C6H9AsO6 (R3c): theory against experiment

Volume
- calculated, r2SCAN: 10.83 Å³/atom
- calculated, r²SCAN+rVV10: 9.98 Å³/atom
- expt.: 11.02 Å³/atom (diffraction)